Simulation summary

| crystal | space group | case | theory | remark | result | experimental value |
|---|---|---|---|---|---|---|
| Mg3Pd2AuGa3 | P-62m | - | PBEsol | without LO-TO splitting | highest optical phonon frequency at Γ 273 cm⁻¹ | - |
| MgTa2O6 | P42/mnm | +3% biaxial strain in the (001) plane | PET-OMat-S+D3(BJ) (machine-learned potential) | - | volume per atom 12 A^3/atom | unstrained MgTa2O6 (P42/mnm): volume 11.38 Å³/atom (diffraction) |
| SiGe | #187 | biaxially strained by -0.5% in the (0001) plane | r2SCAN | - | strain energy 0.801 meV per atom; mean in-plane stress (negative in compression) -1.124 GPa | - |
| Sn<sub>4</sub>Se<sub>3</sub>Te | #47 | - | HSE06 | - | computed E<sub>gap</sub> 0.0 eV | - |
| Ga<sub>2</sub>TaNbO<sub>8</sub> | #65 | - | LC-ωPBE | - | computed direct band gap 8.875 eV | - |
| Cd<sub>2</sub>SSe | #160 | biaxially strained by -3% in the (0001) plane | HSE06 | - | computed direct band gap 1.554 eV | - |
| Sc<sub>3</sub>N<sub>2</sub> | #164 | under biaxial strain of +1.5% in the (0001) plane, other dimensions fixed | r2SCAN | without LO-TO splitting | highest optical phonon frequency at Γ 523 cm⁻¹ | - |
| MoS3 | P63 | - | HSE06 | - | computed direct band gap 1.203 eV | - |
| Cu<sub>6</sub>In<sub>2</sub>N | #225 | - | PET-OMat-S (machine-learned potential) | without LO-TO splitting | highest optical phonon frequency at Γ 374 cm⁻¹ | - |
| PbCdSn<sub>2</sub>Sb<sub>4</sub> | #82 | - | rev-vdW-DF2 | - | volume per atom 40 A^3/atom | - |
| GaS | R3m | - | rev-vdW-DF2 | - | computed E<sub>gap</sub> 1.4 eV | GaS (3-layer polytype, R3m): band gap 2.53 eV (nanostructure, optical) |
| Al2GaInN3Sb | Pm, monoclinic | - | HSE06 | - | ΔE<sub>f</sub> -0.4 eV/atom | - |